Pb2ZrSnO6 (#123) was studied in MACE-MPA-0 (machine-learned potential), where its shear modulus (Hill average) equals 74.33 GPa, its Young's modulus (Hill average) equals 192.1 GPa, its elastic constant C11 equals 252.8 GPa, its elastic constant C12 equals 121.9 GPa, its elastic constant C13 equals 92.82 GPa and its elastic constant C33 equals 267.5 GPa.

Within LDA, CuPt-ordered GaAlAs2 (-0.75% uniaxial deformation along [0001]) is found to have a lattice constant a of 3.991 Å, a lattice constant c of 19.37 Å, a density of 4.597 g/cm³, a mean distance to the nearest neighbour of 2.432 Å, a shortest distance from Ga to its first shell of neighbours of 2.433 Å and a longest distance from Ga to its first shell of neighbours of 2.442 Å.

Experiment gives Ga4Se3S (alloy, P-6m2) a highest zone-centre phonon of 324.9 cm⁻¹ (300 K, Raman scattering). Ga4Se3S (#156) was studied in PET-OMat-S+D3(BJ) (machine-learned potential) (remark: without LO-TO splitting), where its highest zone-center phonon frequency equals 321 cm-1.

TaNbP2 (#44) (-1% uniaxial deformation along [100]) was studied in PBEsol, where its energy relative to the unstrained cell equals 1.269 meV/atom and its uniaxial stress, positive in tension equals -2.601 GPa.

Within MACE-MPA-0 (machine-learned potential), PbCdS2 (#123) (lattice fixed to that of SnCdS2) is found to have an elastic constant C44 of 19.17 GPa, a Poisson's ratio (Hill average) of 0.317, a longitudinal speed of sound in a polycrystal of 3.932 km/s, a transverse speed of sound in a polycrystal of 2.037 km/s and an elastic Debye temperature of 239.1 K.

Within PET-OMat-S (machine-learned potential), RbGeBr3 (rubidium germanium tribromide) (#221) (P = 2 GPa) is found to have a shear modulus (Hill average) of 13.99 GPa, a Young's modulus (Hill average) of 36.53 GPa, an elastic constant C11 of 67.83 GPa, an elastic constant C12 of 13.14 GPa, an elastic constant C44 of 8.61 GPa and a Poisson's ratio (Hill average) of 0.306.

AlIn2GaAs2P2 (#25) was studied in PBEsol, where its volume equals 24 Å³/atom.

Within LDA (VWN), SnGe3Se4 (#6) is found to have a computed smallest direct gap of 0.746 eV.

Within PBE, Na2LiClBr2 (#156) is found to have a volume of 24 Å³/atom.

Within PBEsol, CoAg2Cu2 (#160) is found to have a net magnetic moment of 0.3 μB/atom.

rutile tungsten(IV) oxide (#136) was studied in rev-vdW-DF2, where its bulk modulus equals 299 GPa.

MnSnTa2O8 (#12) (ε_biax = +0.8% in the (100) plane) was studied in PBEsol, where its net magnetic moment equals 0.4 μB/atom.

In experiments on unstrained AlN (wurtzite, P63mc), the band gap is 6.2 eV (298 K). wurtzite aluminium nitride (#186) (ε_biax = +2% in the (0001) plane) was studied in GW (G₀W₀@LDA), where its computed smallest direct gap equals 5.207 eV.

Measurements on AlCu (C2/m) find a volume of 14.03 Å³/atom (diffraction). Within PET-MAD-S 1.6 (machine-learned potential), AlCu (Imma) is found to have a volume of 13 Å³/atom.

Within HSE06@PBE, anti-Ruddlesden–Popper Ba4As2O (#139) is found to have a computed smallest direct gap of 1.266 eV.

Measurements on ZnS (phase not stated) find an electron mass of 0.28 m_e (at Γ). ZnS (P63mc) was studied in vdW-DF-C09, where its mean electron effective mass equals 0.17 m_e.

When LaMn2Si2 (I4/mmm) is measured, the net moment is 0.688 μB/atom (give or take 0.08, the ferromagnetic component of a canted order, at 3 K, by neutron diffraction, on a powder). Within MS2, LaMn2Si2 (I4/mmm) is found to have a net magnetic moment of 0.8 μB/atom.

Within PBEsol, Ba2SeS (#123) ((001) plane strained biaxially by +3.6%, remaining dimensions unchanged) is found to have an energy relative to the unstrained cell of 25.72 meV/atom and a mean in-plane stress, positive in tension of 3.199 GPa.

Within PBE, VWO5 (#107) (remark: doubtful) is found to have a largest spin moment on one atom of 0.172 μB.

HfVS4 (#12) (alternating spin-up and spin-down (110) planes) was studied in PBE+D3(BJ), where its largest spin moment on one atom equals 0.630 μB and its energy relative to the ferromagnetic start equals 47.69 meV per V atom.

Within PBEsol, SrCaSn2O6 (Fm-3m) is found to have a lowest optical phonon at the zone centre (negative if imaginary) of -220.1 cm⁻¹.

Experimentally, NiO (R-3m) has an ordered moment of 1.8 μB (NaCl type, rhombohedrally distorted, for Ni). Within AM05, NiO (nickel monoxide) (#166) is found to have a largest spin moment on one atom of 1.256 μB.

MgCdZn2O4 (#38) was studied in r²SCAN+D3(BJ), where its formation energy equals -1.8 eV/atom.

CuAu-ordered GaAlN2 was studied in PBEsol, where its density equals 4.743 g/cm³ and its mean distance to the nearest neighbour equals 1.908 Å.

Within LDA, GeSiCSn (#25) is found to have a density of states within about 0.2 eV of the Fermi level of 0.274 states/eV per atom and a mean Fermi velocity of 8.225 10⁵ m/s.

PbCd5Se6 (#156) (ε_biax = +1.2% in the (0001) plane) was studied in HSE06@PBE, where its computed smallest direct gap equals 1.558 eV.

MgCdZn4O6 (P2/m) (+1.6% biaxial strain in the (001) plane) was studied in r2SCAN (remark: doubtful), where its hole mass (harmonic mean over directions) equals 0.752 m_e.

Within PBE, Sn3Pb3Si2 (#156) (+1% uniaxial deformation along [1-100]) is found to have a lattice constant a of 4.621 Å, a lattice constant c of 15.19 Å, a density of 6.153 g/cm³, a mean distance to the nearest neighbour of 2.766 Å, a shortest distance from Si to its first shell of neighbours of 2.657 Å and a longest distance from Si to its first shell of neighbours of 2.798 Å.

SrAu2 (#191) ((0001) plane strained biaxially by -1.5%, remaining dimensions unchanged) was studied in r2SCAN, where its density of states within about 0.2 eV of the Fermi level equals 0.308 states/eV per atom, its mean Fermi velocity equals 8.357 10⁵ m/s, its energy relative to the unstrained cell equals 7.777 meV/atom and its mean in-plane stress, positive in tension equals -3.312 GPa.

Within PBEsol, PtAu (P4/mmm) (remark: without LO-TO splitting) is found to have a highest zone-center phonon frequency of 177 cm-1.

Hg4Cr2As3I3 (#6) (ε_biax = -0.75% in the (100) plane) was studied in PBEsol, where its longest distance from Hg to its first shell of neighbours equals 3.333 Å and its strain normal to the (100) plane equals 0.929 %.

Within r2SCAN, IrMoO5 (#38) (ε_biax = +2.4% in the (001) plane) is found to have a lattice constant a of 3.852 Å, a lattice constant b of 4.019 Å, a lattice constant c of 12.27 Å, a density of 6.439 g/cm³, a mean distance to the nearest neighbour of 1.913 Å and a shortest distance from O to its first shell of neighbours of 1.768 Å.